Compound, Space group, Functional, Remark, Formation energy per atom [eV/atom], experimental value
BaCuTeF, P4/nmm, B3LYP, -, -2.19, -
211 MAX phase Cr2AlC, -, HSEsol, -, 0.05, -
HoPt3, Pm-3m, "PET-OMat (a learned potential that was trained on PBE), at its own relaxed structure and not DFT's", -, -1.04, -
Ag5SbS4, Cmc21, BLYP, it relaxed far from the starting structure, -0.15, -
BaNd2Ti3O10, P21/m, RPBE, -, -3.04, -
AlB2-type HoB2, -, B3LYP, -, -0.59, -
beta-BeI2, -, MS2, -, -0.62, BeI2 (phase not stated): formation enthalpy -192.5 kJ/mol (298.15 K)
Li2O, Fm-3m, vdW-DF3-opt2, -, -2.00, "formation enthalpy -598.3 kJ/mol, or -2.067 eV/atom (cubic, 298 K)"
Heusler Co2FeGe, -, r²SCAN, -, -0.20, "formation enthalpy -46 kJ/mol (give or take 0.022, at 298 K, by direct synthesis calorimetry)"
TlPbI3, Cmcm, OFR2, -, -0.69, -
GaCl3, C2/m, LAK, -, -1.43, "formation enthalpy -525 kJ/mol (298 K, thermochemical tables)"
rock-salt EuS, Fm-3m, GGA-PBE, -, -2.18, "formation enthalpy -451.9 kJ/mol (cubic, 298 K)"
Pt2Al3, P-3m1, HSEsol, -, -1.16, formation enthalpy -475 kJ/mol (quoted from the de Boer and Pretorius compilations)
C15 HfV2, Fd-3m, "MACE-MPA-0 (a learned potential that was trained on PBE), at its own relaxed structure and not DFT's", -, 0.04, -
alpha-P4S3, -, SCAN, -, -0.17, "formation enthalpy -155 kJ/mol (298 K, relative to red phosphorus)"
α-MoSi2, -, rVV10, -, -0.34, formation enthalpy -31.48 kcal/mol (298 K)
Tl3VS4, I-43m, vdW-DF3-opt2, -, -0.65, -
B11 ZrAg, P4/nmm, vdW-DF-cx, -, -0.16, -
AlB2-type ScB2, -, MS2, -, -0.86, "formation enthalpy -307 kJ/mol, or -1.061 eV/atom (AlB2 type, solution calorimetry)"
YNiGe3, Cmmm, rev-vdW-DF2, -, -0.61, -
PdGa, P213, "PET-OMat (a learned potential that was trained on PBE), at its own relaxed structure and not DFT's", -, -0.66, "formation enthalpy -0.7421 eV/atom (powder, direct synthesis calorimetry)"
H3PO4, P21/c, "PET-OMat (a learned potential that was trained on PBE), at its own relaxed structure and not DFT's", -, -1.53, formation enthalpy -1279 kJ/mol (298.15 K)
AuCl3, P21/c, r2SCAN+D4, -, -0.45, "formation enthalpy -28.3 kcal/mol, or -0.307 eV/atom (298 K)"
RbCoF3, Pm-3m, revPBE, -, -2.08, -
Tl2Cd2(SO4)3, P213, SCAN, -, -1.49, -
marcasite-type OsP2, Pnnm, revTPSS, -, -0.50, formation enthalpy -33 kcal/mol (298 K)
CsBi4Te6, C2/m, AM05, -, -0.36, -
phenakite (Be2SiO4), -, rVV10, -, -2.92, formation enthalpy -2117 kJ/mol (298 K)
CuAu-I-type MnPt, -, vdW-DF-cx, -, -0.46, -
K2WO4, C2/m, LAK, -, -2.47, formation enthalpy -1581 kJ/mol
K2Mo3O10, C2/c, PBE0, -, -2.05, -
Y2Mo4O15, P21/c, MS2, -, -2.45, -